C16H12S2 (P21): calculated and measured properties

Volume
- calculated, r²SCAN+D3(BJ)-ATM: 10.41 Å³/atom
- calculated, HSE06+D3: 10.6 Å³/atom
- calculated, SevenNet-l3i5+D3(BJ) (machine-learned potential): 10.44 Å³/atom
- calculated, rVV10: 10.21 Å³/atom
- measured: 10.77 Å³/atom (300 K, diffraction)